Calculated properties

Task: estimate the DFT (PBEsol) result for La3Ag2LiO6 in C2/m, #12.
Answer: ΔE_f -2.38 eV/atom

Q: What does DFT (r2SCAN) give for ScPS2Se2 in C2, #5?
A: The V/N is 25.2 Å3/atom.

Task: estimate the DFT (r2SCAN) result for Al5In2P3Sb4 in R3m, #160.
Answer: V/N 26.9 Å3/atom

Task: estimate the DFT (PBEsol) result for Co2AgSi2 in P4/mbm.
Answer: electronic DOS in a window of about ±0.2 eV centered on the Fermi energy 0.319 states/eV per atom, isotropic shear modulus μ (Hill approximation) 87.54 GPa, VRH-averaged elastic modulus E 230.1 GPa, elastic constant C11 335.6 GPa, elastic constant C12 157.4 GPa and elastic constant C13 113.9 GPa

Q: What does r2SCAN+D3(BJ) give for Lu3YO8 in Cm, #8?
A: The V/N is 12.2 Å3/atom.

Task: estimate the hybrid DFT (HSE06) result for HgMgTe2 in P-4m2, #115 (-1% biaxial strain parallel to (001)).
Answer: V/N 34.3 Å3/atom

Task: estimate the hybrid DFT (HSE06) result for Al3Co2Ag in P4/mmm, #123.
Answer: lowest zone-center optical phonon frequency (negative if imaginary) 67.01 1/cm

Q: What does hybrid DFT (HSE06) give for GaNi2Mo in P4/mmm, #123?
A: The calculated E_gap is 0.00 eV.

Experiment gives unstrained GeO2 (P42/mnm) an electronic permittivity of 4.4 (along c). Experiment gives unstrained GeO2 (tetragonal, rutile, P42/mnm) a refractive index of 2.05.
Task: estimate the DFT (r2SCAN) result for rutile germanium dioxide (+3% [001]/[110] shear strain).
Answer: lowest zone-center optical phonon frequency (negative if imaginary) 166.5 1/cm, average ε_∞ 4.012 and orientationally averaged refractive index in the long-wavelength limit 2.003

Q: What does AM05 give for B2CO in I-42d, #122?
A: The average ε_∞ is 5.124, the orientationally averaged refractive index in the long-wavelength limit is 2.264 and the n_e − n_o is 0.013.

Q: What does AM05 give for NiRh2Ti in P4/mmm, #123?
A: The electronic DOS in a window of about ±0.2 eV centered on the Fermi energy is 0.924 states/eV per atom and the average electron speed at the Fermi level is 3.347 10⁵ m/s.

Task: estimate the DFT (r2SCAN) result for InZn6Y2 in P-3m1, #164.
Answer: ΔE_f -0.35 eV/atom

Task: estimate the r2SCAN+D3(BJ) result for PtTaSe3Te in Cm, #8.
Answer: V/N 23.5 Å3/atom

Experimentally, EuC2 (phase not stated) has a formation enthalpy of -15 kcal/mol (298 K).
Q: What does PET-OMat-S (machine-learned potential) give for europium dicarbide in I4/mmm, #139?
A: The ΔE_f is -0.11 eV/atom.

Task: estimate the DFT (PBEsol) result for VNbN2 in Imm2, #44 (+2.4% axial strain in the [001] direction) (remark: doubtful).
Answer: resistivity ρ at 300 K 28.9 μΩ cm

Task: estimate the DFT (PBEsol) result for CoTaGe in P6_3mc, #186 (remark: doubtful).
Answer: basal-plane resistivity due to electron-phonon scattering at 300 K 28.54 μΩ cm, phonon-limited resistivity along the c axis at 300 K 82.23 μΩ cm, electron-phonon coupling parameter 0.305 and mean free path of electrons at 300 K 51.43 nm

Task: estimate the PET-MAD-S 1.6 (machine-learned potential) result for In3Sc6CdMg2 in C2/m, #12 (+2.4% biaxial strain parallel to (100)).
Answer: V/N 22.8 Å3/atom

Experiment gives CdGeP2 (I-42d) a band gap of 1.8 eV (0 K).
Q: What does hybrid DFT (HSE06) give for chalcopyrite cadmium germanium phosphide in I-42d, #122?
A: The calculated E_gap is 1.67 eV.

Task: estimate the DFT (r2SCAN) result for HgAgNaGeSSe3 in P1, #1 (+2% biaxial strain parallel to (010)) (remark: without LO-TO splitting).
Answer: highest Γ-point phonon frequency 359 1/cm

Task: estimate the r2SCAN+rVV10 result for BaGe2Br6 in C2/m, #12 (constrained to the PbGe2Br6 lattice).
Answer: mean NN distance 2.823 Å and mean Ba-site bond distance (CN = 6) 3.123 Å

Q: What does hybrid DFT (HSE06) give for MgSc3Ag2 in P4/mmm?
A: The lowest zone-center optical phonon frequency (negative if imaginary) is 75.33 1/cm.

Q: What does hybrid DFT (HSE06) give for BiIrS in Pca2_1, #29 (constrained to the IrSbS lattice)?
A: The calculated E_gap is 1.20 eV.

Task: estimate the rVV10+SOC result for Na2RuI6 in R-3.
Answer: magnetic moment 0.19 μB/atom

Task: estimate the DFT (r2SCAN) result for In4NP2Bi in Pmm2, #25.
Answer: theoretical density 6.061 g/cc, mean NN distance 2.475 Å, unit cell dimension a 4.010 Å, unit-cell edge length b 4.120 Å, unit-cell edge length c 12.34 Å and avg. 1NN shell distance (In site) 2.432 Å